Simulation summary

| compound | symmetry | case | measured | method | atomic volume [Å^3/atom] |
|---|---|---|---|---|---|
| hexagonal close-packed aluminum | - | - | Al (Fm-3m): volume = 16.60 Å³/atom (diffraction) | r2SCAN | 16.0 |
| ordered Hf0.5Ti0.5Mo | P2/m | at 3 GPa | - | PBE | 16.9 |
| CrNiAs | P-62m | - | volume = 13.09 Å³/atom (diffraction) | SevenNet-0 (machine-learned potential) | 13.5 |
| zinc-blende boron phosphide | F-43m | - | volume = 11.68 Å³/atom (diffraction) | PET-OMAD-S (machine-learned potential) | 11.5 |
| ordered Na0.5Li0.5Ga4 | C2/m | - | - | r2SCAN | 19.1 |
| YScBN3 | C2/m | - | - | PBE | 11.1 |
| PtPd2CoSi4 | Pm | - | - | PBEsol | 13.8 |
| Na3Ag2F5 | Immm | +1% uniaxial strain along [001] | - | PET-MAD-S 1.6 (machine-learned potential) | 13.5 |
| ordered Sn0.1Si0.4Ge0.5 | I-4m2 | - | - | PET-OMAD-S (machine-learned potential) | 22.5 |
| rock-salt tin telluride | Fm-3m | - | volume = 31.55 Å³/atom (diffraction) | PET-OMat-S (machine-learned potential) | 32.8 |
| ordered Ge0.625Si0.375 | Cm | +2% biaxial strain in the (001) plane | - | r2SCAN | 22.3 |
| h-BN | P63/mmc | -1.6% uniaxial strain along [1-100] | unstrained BN (P63/mmc): volume = 9.04 Å³/atom (diffraction) | rev-vdW-DF2 | 8.8 |